DFT results

We ran SCAN on Fe2BiAlO6 (R3) (+0.75% axial strain in the [0001] direction) and found that its computed smallest direct gap is 1.417 eV. When GaCu2ScO4 (P-3m1) (-1.6% axial strain in the [0001] direction) is calculated with HSE06, the computed band gap is 2.6 eV. When PbSn6Si3 (Cm) is calculated with r2SCAN+D3(BJ), the density of states within about 0.2 eV of the Fermi level is 0.018 states/eV per atom. When Ta3CN2 (Ima2) is calculated with PBEsol, the density of states within about 0.4 eV of the Fermi level is 0.216 states/eV per atom and the energy relative to the Amm2 order is -5.351 meV/atom. We ran PBE on Na2O (P6_3/mmc) (remark: doubtful: the cell is unstable against strain in DFT) and found that its elastic constant C11 is 58.83 GPa, its elastic constant C12 is 94.24 GPa, its elastic constant C13 is 19.61 GPa, its elastic constant C33 is 35.15 GPa and its elastic constant C44 is 29.71 GPa. When Al2InAsSb2 (P3m1) is calculated with PET-OMAD-S (machine-learned potential) (remark: without LO-TO splitting), the top optical phonon is 321 cm-1. When double perovskite TaScBa2O6 (Fm-3m) (P4/mmm-ordered, unlike-pair fraction 100%) is calculated with SCAN (remark: doubtful: it includes the strain energy of another functional's geometry), the energy of formation is -3.6 eV/atom. We ran SevenNet-l3i5 (machine-learned potential) on SiGeP2O (P2_1) (remark: without LO-TO splitting) and found that its top optical phonon is 751 cm-1. We ran PBE on antifluorite Rb2Te (Fm-3m) and found that its volume is 53 Å³/atom. We ran PBEsol on TaAgAs2 (R-3m) and found that its density of states within about 0.2 eV of the Fermi level is 0.390 states/eV per atom and its mean Fermi velocity is 4.146 10⁵ m/s. We ran PBE+D3 on beta-Si3N4 (P6_3/m) (-0.8% (0001) biaxial strain) and found that its energy relative to the unstrained cell is 2.311 meV/atom and its mean in-plane stress, positive in tension is -4.426 GPa. We ran SevenNet-l3i5 (machine-learned potential) on PbCdSnTe4 (R3m) and found that its volume is 32 Å³/atom. We ran MEAM (force field) on Ni5Fe2 (C2/m) and found that its lowest optical phonon at the zone centre (negative if imaginary) is 128.2 cm⁻¹. In experiments on RuSrO3 (Pnma), the saturation moment per atom is 0.32 μB. When cubic RuSrO3 is calculated with r2SCAN (remark: doubtful), the net moment is 0.4 μB/atom. When MoSr2O4 (I4/mmm) is measured, a = 3.917, c = 12.859 Å (K2NiF4 type, tetragonal, powder X-ray diffraction). When layered perovskite MoSr2O4 (I4/mmm) is calculated with PBEsol, the density is 5.757 g/cm³, the mean distance to the nearest neighbour is 2.120 Å, the lattice constant a is 3.884 Å, the lattice constant c is 12.81 Å and the mean distance from the Mo site to its 6 nearest neighbours is 1.993 Å. When SnGeSi2O8 (Cmm2) (+2.4% axial strain in the [100] direction) is calculated with WC, the computed smallest direct gap is 2.029 eV.